{"formula": "Mo2GaC MAX phase", "sg": "P63/mmc", "xc": "RPA@r2SCAN", "formation energy [eV/atom]": -0.16}
{"formula": "CsClF6", "sg": "R-3m", "case": "-1% uniaxial strain along [11-20]", "xc": "r²SCAN", "remark": "doubtful: two programs disagree under PBEsol", "lattice constant a [Å]": 5.728, "lattice constant c [Å]": 15.19}
{"formula": "tetragonal Pb2ZnBeN4", "sg": "I-4, tetragonal", "xc": "optPBE-vdW", "calculated band gap [eV]": 0.00}
{"formula": "orthorhombic CrZr5", "sg": "Cmmm, orthorhombic", "xc": "LDA", "density of states within about 0.2 eV of the Fermi level [states/eV per atom]": 1.610, "spin polarisation near the Fermi level [%]": -23.10, "largest spin moment on one atom [μB]": 1.839}
{"formula": "MgPbCdZnTe4", "sg": "P2/m", "xc": "r²SCAN", "density [g/cm³]": 6.589, "mean distance to the nearest neighbour [Å]": 2.911, "lattice constant a [Å]": 7.577, "lattice constant b [Å]": 4.260, "lattice constant c [Å]": 7.646, "β of the conventional cell [°]": 110.1}
{"formula": "hexagonal LiO", "sg": "P63/mmc", "case": "-1% biaxial strain in the (11-20) plane", "xc": "r²SCAN", "remark": "without LO-TO splitting", "highest zone-center phonon frequency [cm-1]": 843, "experimental value": "unstrained LiO (P63/mmc): highest zone-centre phonon = 790 cm⁻¹ (powder, Raman)"}
{"formula": "tetragonal Mn4CP", "sg": "I422, tetragonal", "xc": "HSE", "remark": "doubtful: it relaxed to a cell whose proportions differ from the given one's by over 8%", "volume [Å³/atom]": 12.2}
{"formula": "MgY2Cu", "sg": "P4/mmm", "case": "on the lattice of MgY2Ag", "xc": "HISS", "density of states within about 0.2 eV of the Fermi level [states/eV per atom]": 0.673, "mean Fermi velocity [10⁵ m/s]": 4.564}